{"formula": "cubic indium(III) fluoride", "sg": "Pm3̄m", "case": "-2.4% biaxial strain in the (001) plane", "xc": "r2SCAN meta-GGA", "mean electron effective mass [electron masses]": 0.44}
{"formula": "δ-AuSn", "case": "-4.5% biaxial strain in the (11-20) plane, other dimensions held", "xc": "PET-MAD-S 1.6 (machine-learned potential)", "remark": "without LO-TO splitting", "highest zone-center phonon frequency [cm⁻¹]": 214}
{"formula": "orthorhombic MoSi₆W₂", "sg": "C222", "case": "at 12 GPa", "xc": "DFT (PBEsol)", "lattice constant a [Å]": 4.501, "lattice constant b [Å]": 7.804, "lattice constant c [Å]": 6.500, "density [g/cm³]": 9.194, "mean distance to the nearest neighbour [Å]": 2.518, "shortest distance from Mo to its first shell of neighbours [Å]": 2.526}
{"formula": "diamond-structure silicon", "case": "at 8 GPa", "xc": "TPSS", "calculated smallest direct gap [eV]": 2.742, "lab value": "Si (diamond, Fd-3m) at ambient pressure: smallest direct gap = 3.4 eV (approximate)"}
{"formula": "ZrTiO4", "sg": "P4/mmm", "xc": "PBE+D3(BJ)-ATM", "volume [Å³ per atom]": 10.2}
{"formula": "fluorite calcium fluoride", "case": "at 2.5 GPa", "xc": "DFT (PBEsol)", "static dielectric constant": 7.4, "lab value": "CaF2 (Fm-3m) at ambient pressure: static permittivity = 6.47"}
{"formula": "orthorhombic AsClGaLi", "sg": "I2₁2₁2₁", "xc": "DFT (PBE)", "volume [Å³ per atom]": 23.6}
{"formula": "monoclinic AlNa₅S₂Se₂", "sg": "P2₁", "xc": "PET-OMat-S (machine-learned potential)", "remark": "without LO-TO splitting", "highest zone-center phonon frequency [cm⁻¹]": 410}
{"formula": "tetragonal lead-tin yellow type I", "sg": "P4₂/mbc", "case": "at 2 GPa", "xc": "HSE06@PBE", "calculated smallest direct gap [eV]": 3.225}
{"formula": "hexagonal silicon carbide", "sg": "P6₃/mmc", "xc": "r2SCAN meta-GGA", "volume [Å³ per atom]": 8.3, "lab value": "SiC (R3m): volume = 10.33 Å³/atom (diffraction)"}
{"formula": "monoclinic InN₆Sc₃Y₂", "sg": "C2/m", "xc": "DFT (PBE)", "static dielectric constant": 62.3}
{"formula": "WTiSi2", "sg": "Pmm2", "case": "-1% biaxial strain in the (001) plane", "xc": "r2SCAN meta-GGA", "density of states within about 0.2 eV of the Fermi level [states/eV per atom]": 0.376, "mean Fermi velocity [10⁵ m/s]": 6.288, "energy relative to the unstrained cell [meV/atom]": 3.282, "mean in-plane stress, positive in tension [GPa]": -3.542}
{"formula": "half-Heusler FeSbTa", "sg": "F4̄3m", "xc": "r2SCAN+rVV10", "calculated smallest direct gap [eV]": 1.731}
{"formula": "Pb5Se2Te3", "sg": "C2/m", "case": "-0.5% biaxial strain in the (001) plane", "xc": "DFT-LDA", "remark": "doubtful: the gap is so narrow that the bands may be inverted", "mean electron effective mass [electron masses]": 0.11}
{"formula": "orthorhombic H₂NbSc", "sg": "Pmmm", "case": "+1.6% uniaxial strain along [100]", "xc": "r2SCAN meta-GGA", "volume [Å³ per atom]": 11.8}
{"formula": "hexagonal Ba₂Cu₂PSb", "sg": "P6̄m2", "case": "+2% biaxial strain in the (0001) plane", "xc": "DFT (PBEsol)", "calculated band gap [eV]": 0.00}
{"formula": "triclinic CGe₅Si₄Sn₂", "sg": "P1", "case": "+4.5% shear strain between [001] and [010]", "xc": "GFN1-xTB (tight binding)", "energy relative to the unstrained cell [meV/atom]": 4.956, "shear stress [GPa]": 1.600}
{"formula": "cubic FePd₃", "sg": "Pm3̄m", "case": "on the lattice of Ni3Fe", "xc": "EAM (force field)", "longitudinal speed of sound in a polycrystal [km/s]": 6.706, "transverse speed of sound in a polycrystal [km/s]": 2.639, "elastic Debye temperature [K]": 399.2}
{"formula": "tetragonal MoN₂Zr", "sg": "P4/mmm", "xc": "PW91", "calculated band gap [eV]": 0.00}
{"formula": "SnZnO2", "sg": "P3m1", "xc": "MACE-MPA-0 (machine-learned potential)", "remark": "doubtful: it relaxed to a cell whose proportions differ from the given one's by over 8%; without LO-TO splitting", "highest zone-center phonon frequency [cm⁻¹]": 456}
{"formula": "monoclinic CrF₂O₃Re", "sg": "P2₁/m", "xc": "PBE+U", "lattice constant a [Å]": 3.778, "lattice constant b [Å]": 9.981, "lattice constant c [Å]": 5.390, "β of the conventional cell [°]": 106.6}
{"formula": "GeSi3O8", "sg": "P3m1", "xc": "DFT (PBEsol)", "mean electron effective mass [electron masses]": 0.58}
{"formula": "Zn2SSe", "sg": "P-4m2", "xc": "vdW-DF-C09", "volume [Å³ per atom]": 20.7}
{"formula": "M′-type neodymium tantalate", "case": "-2% biaxial strain in the (010) plane", "xc": "DFT (PBEsol)", "volume [Å³ per atom]": 12.7, "lab value": "unstrained NdTaO4 (C2/c): volume = 13.06 Å³/atom (diffraction)"}
{"formula": "tetragonal CdCu₄S₈Sn₂Zn", "sg": "P4̄2m", "case": "-1% biaxial strain in the (001) plane", "xc": "HSE06 hybrid DFT", "calculated band gap [eV]": 1.16}
{"formula": "NiAs-type chromium antimonide", "case": "spins ferromagnetic", "xc": "DFT-LDA", "density of states within about 0.2 eV of the Fermi level [states/eV per atom]": 0.650, "mean Fermi velocity [10⁵ m/s]": 3.979, "spin polarisation near the Fermi level [%]": 20.30, "largest spin moment on one atom [μB]": 2.381, "lab value": "CrSb (hexagonal, P63/mmc): ordered moment = 2.7 μB (for Cr, neutron diffraction)"}
{"formula": "hexagonal FeMnSi", "sg": "P6₃/mmc", "xc": "MACE-MPA-0 (machine-learned potential)", "formation energy [eV per atom]": -0.35}
{"formula": "cubic STO", "case": "at 3 GPa", "xc": "WC", "calculated smallest direct gap [eV]": 2.150, "lab value": "SrTiO3 (Pm-3m) at ambient pressure: smallest direct gap = 3.85 eV (spectroscopic ellipsometry at room temperature)"}
{"formula": "orthorhombic sodium lanthanum titanate", "sg": "Imm2", "xc": "DFT (PBE)", "remark": "doubtful", "hole mass (harmonic mean over directions) [m_e]": 1.831}
{"formula": "ZrSSe", "sg": "P3m1", "xc": "rev-vdW-DF2", "density [g/cm³]": 4.711, "mean distance to the nearest neighbour [Å]": 2.608, "lattice constant a [Å]": 3.709, "lattice constant c [Å]": 5.984, "mean distance from the Zr site to its 6 nearest neighbours [Å]": 2.632}
{"formula": "α-germanium monotelluride", "sg": "R3m", "case": "-0.8% biaxial strain in the (11-20) plane", "xc": "r2SCAN meta-GGA", "lowest optical phonon at the zone centre (negative if imaginary) [cm⁻¹]": 100.1}
{"formula": "vacancy-ordered double perovskite Cs2TeCl6", "sg": "Fm-3m", "case": "-1.5% uniaxial strain along [110], other dimensions held", "xc": "DFT (PBEsol)", "calculated smallest direct gap [eV]": 2.743}